crystal; symmetry; case; method; E_vac − E_VBM [eV]; measured
MgTe; -; film with its surfaces parallel to the (101̄0) planes, ~7 Å thick; PBEsol+D4; 5.71; -
Ga₂Al₂P₃As(112̄0) slab; R3m; 5.9-Å-thick slab; DFT-LDA; 5.61; -
GeSiO₄(110) slab; I4₁md; 8.6-Å-thick slab; r2SCAN meta-GGA; 8.96; -
rutile (TiO₂); -; (100) facet, 9.2-Å-thick slab; DFT (PBEsol); 7.69; TiO2 (P42/mnm): ionisation energy 8.2 eV ((110) face)